HSE06 predicts that Ti2AlCu [P4/mmm] has a theoretical electronic band gap of 0.00 eV.
HSEsol predicts that Pd5GaP [P4/mmm] has an average volume per atom of 14.3 Å^3/atom.
PBEsol predicts that caesium zirconium chloride [P-3m1] has a theoretical lowest direct band-gap energy E_dir of 3.646 eV. Measurements on Cs2ZrCl6 (Fm-3m) find an optical gap of 4.77 eV (nanostructure, UV-visible absorption onset).
B3LYP predicts that Ga5NP4 [Imm2] has a theoretical lowest direct band-gap energy E_dir of 1.519 eV.
HSEsol gives W2Mo2Ge3Si5 [P4mm] an average volume per atom of 13.7 Å^3/atom.
PBEsol predicts that Pb5SeTe4 [C2/m] has an average volume per atom of 32.3 Å^3/atom.
PBEsol+DMFT predicts that lithium niobite [R3m] has a theoretical electronic band gap of 1.83 eV.
PET-OMat-S (machine-learned potential) gives Au2NbZr5 [P-4m2] a Hill shear modulus of 54.14 GPa, an aggregate Young's modulus Y (VRH) of 141.2 GPa, a C11 of 229.5 GPa, a C12 of 61.61 GPa, a C13 of 64.78 GPa and a C33 of 242.8 GPa.
r2SCAN predicts that VO3 [P6_322] has a net magnetic moment μ of 0.25 μ_B/atom.
PBEsol gives Y4Lu [I4/m] (remark: without LO-TO splitting) a highest optical phonon frequency at Γ of 135 1/cm.
MS1 predicts that CaNi2Al [R-3m] has an average volume per atom of 18.2 Å^3/atom.
GAM predicts that ThHfCl8 [I-4m2] (+1.5% biaxial strain in the (110) plane, other dimensions held) has a theoretical electronic band gap of 3.12 eV.
PBEsol gives MoMgBr6 [R-3] a net magnetic moment μ of 0.25 μ_B/atom.
r2SCAN gives Sn3Si6C [Imm2] a near-Fermi-level density of states (DOS, window half-width ≈ 0.2 eV) of 0.121 states/eV per atom.
PBEsol gives Ir3Cr [Pm-3m] (+3% uniaxial strain along [111]) a near-Fermi-level density of states (DOS, window half-width ≈ 0.2 eV) of 0.734 states/eV per atom, a mean magnitude of the group velocity on the Fermi surface of 5.482 10⁵ m/s, a spin polarisation near the Fermi level of 41.02 %, a largest on-site spin moment of 1.695 μ_B, an E(ε) − E(0) of 24.38 meV atom⁻¹ and a σ (uniaxial, tension positive) of 18.65 GPa.
PBEsol gives Ga5C3N [P63mc] (remark: doubtful) a m_e* of 0.14 m_e.